{"compound": "wurtzite GaP", "space_group": "P63mc", "system": "at 2 GPa", "method": "DD-RSH-CAM", "calculated E_g (direct) [eV]": 2.259, "experiment": "GaP (P63mc): band gap 2.19 eV (nanostructure, film, 10 K, photoluminescence excitation)"}